Formula  Space group  System  Method  V/N [Å³ per atom]  measured
PtNi3GeSi3  Pm  -  GGA-PBEsol  12.9  -
NbW2MoS8  #187  -  DFT-LDA  17.2  -
lead fluorosilicate  #148  -0.5% biaxial strain parallel to (10-10)  SevenNet-0 (machine-learned potential)  15.6  -
Zn3Se2S  #44  -  DFT-LDA  21.1  -
K3Ca2SbO6  #70  uniaxial [010] strain of -2.4%  GGA-PBEsol  14.6  -
In2PAs  #122  uniaxial [001] strain of +0.5%  PET-MAD-S 1.6 (machine-learned potential)  27.1  -
HgCdSSe  #25  -  r²SCAN  27.4  -
ScInSi2O7  C2  +2% biaxial strain in the (001) plane  GGA-PBEsol  12.0  -
AuAg9In2  #65  +1.2% biaxial strain parallel to (001)  PET-OMAD-S (machine-learned potential)  17.5  -
PdS  P63/mmc  -  LAK  17.3  PdS (P42/m): volume = 17.08 Å³/atom (diffraction)
selenium tetrabromide  #19  -  PET-OMAD-S+D3(BJ) (machine-learned potential)  28.0  SeBr4 (P31c): volume = 34.18 Å³/atom (diffraction)
ZrTiH2  #47  uniaxial [010] strain of +1%  RPBE  11.9  -